DFT results

Task: estimate the the RPA on formation and cohesion (on r2SCAN's orbitals) result for Ca$_{7}$Zr(BO$_{3}$)$_{6}$ (R-3, rhombohedral).
Answer: cohesive energy in the random-phase approximation 6.11 eV atom⁻¹

Task: estimate the the RPA on formation and cohesion (on r2SCAN's orbitals) result for Na$_{3}$AlAs$_{2}$ (Ibam, orthorhombic).
Answer: cohesive energy in the random-phase approximation 2.65 eV atom⁻¹

Task: estimate the the RPA on formation and cohesion (on r2SCAN's orbitals) result for Sr-åkermanite (Sr$_{2}$MgSi$_{2}$O$_{7}$) (P-42$_{1}$m, tetragonal).
Answer: cohesive energy in the random-phase approximation 5.84 eV atom⁻¹ and ACFDT-RPA formation energy -3.30 eV atom⁻¹
As measured, it has a formation enthalpy of -921.74 kcal/mol (298 K).

Task: estimate the the RPA on formation and cohesion (on r2SCAN's orbitals) result for Cu$_{2}$GaAlTe$_{4}$ (I-4, tetragonal).
Answer: cohesive energy in the random-phase approximation 3.12 eV atom⁻¹ and ACFDT-RPA formation energy -0.46 eV atom⁻¹

Q: What does the RPA on formation and cohesion (on r2SCAN's orbitals) give for WC-type NbN?
A: The cohesive energy in the random-phase approximation is 7.10 eV atom⁻¹ and the ACFDT-RPA formation energy is -1.234 eV atom⁻¹.
Measurements on NbN (NaCl type, Fm-3m) find a cohesive energy of 7.405 eV per atom. Measurements on NbN (phase not stated) find a formation enthalpy of -59 kcal/mol (298 K).

Q: What does the RPA on formation and cohesion (on r2SCAN's orbitals) give for Ba$_{2}$OTe (P4/nmm, tetragonal)?
A: The cohesive energy in the random-phase approximation is 4.55 eV atom⁻¹ and the ACFDT-RPA formation energy is -2.49 eV atom⁻¹.

Q: What does the RPA on formation and cohesion (on r2SCAN's orbitals) give for CaAl$_{2}$O$_{4}$ (P2$_{1}$/m, monoclinic)?
A: The cohesive energy in the random-phase approximation is 5.95 eV atom⁻¹ and the ACFDT-RPA formation energy is -3.40 eV atom⁻¹.
Experimentally, CaAl2O4 (P21/c) has a formation enthalpy of -2320 kJ/mol, or -3.44 eV/atom (298 K, thermochemical tables).

Q: What does the RPA on formation and cohesion (on r2SCAN's orbitals) give for Sr2AlSbO6 (Fm-3m)?
A: The cohesive energy in the random-phase approximation is 5.21 eV atom⁻¹ and the ACFDT-RPA formation energy is -2.84 eV atom⁻¹.

Q: What does the RPA on formation and cohesion (on r2SCAN's orbitals) give for TiNb$_{2}$C$_{3}$ (C2/m, monoclinic)?
A: The cohesive energy in the random-phase approximation is 7.42 eV atom⁻¹.

Q: What does the RPA on formation and cohesion (on r2SCAN's orbitals) give for Cu$_{2}$AlBSe$_{4}$ (I-4, tetragonal)?
A: The cohesive energy in the random-phase approximation is 3.65 eV atom⁻¹ and the ACFDT-RPA formation energy is -0.54 eV atom⁻¹.

Q: What does the RPA on formation and cohesion (on r2SCAN's orbitals) give for corundum-type Ir$_{2}$O$_{3}$?
A: The cohesive energy in the random-phase approximation is 4.79 eV atom⁻¹ and the ACFDT-RPA formation energy is -0.42 eV atom⁻¹.

Task: estimate the the RPA on formation and cohesion (on r2SCAN's orbitals) result for NbRh$_{5}$ (Cmmm, orthorhombic).
Answer: cohesive energy in the random-phase approximation 6.22 eV atom⁻¹ and ACFDT-RPA formation energy -0.35 eV atom⁻¹

Q: What does the RPA on formation and cohesion (on r2SCAN's orbitals) give for NiGa$_{2}$ (I4/mmm, tetragonal)?
A: The cohesive energy in the random-phase approximation is 3.56 eV atom⁻¹ and the ACFDT-RPA formation energy is -0.323 eV atom⁻¹.

Task: estimate the the RPA on formation and cohesion (on r2SCAN's orbitals) result for MgCo$_{3}$O$_{6}$ (C2/m, monoclinic).
Answer: cohesive energy in the random-phase approximation 4.37 eV atom⁻¹

Task: estimate the the RPA on formation and cohesion (on r2SCAN's orbitals) result for As$_{2}$Te$_{5}$ (Fdd2, orthorhombic).
Answer: cohesive energy in the random-phase approximation 2.30 eV atom⁻¹ and ACFDT-RPA formation energy 0.09 eV atom⁻¹

Q: What does the RPA on formation and cohesion (on r2SCAN's orbitals) give for AsSe2 (C2)?
A: The cohesive energy in the random-phase approximation is 2.64 eV atom⁻¹ and the ACFDT-RPA formation energy is -0.12 eV atom⁻¹.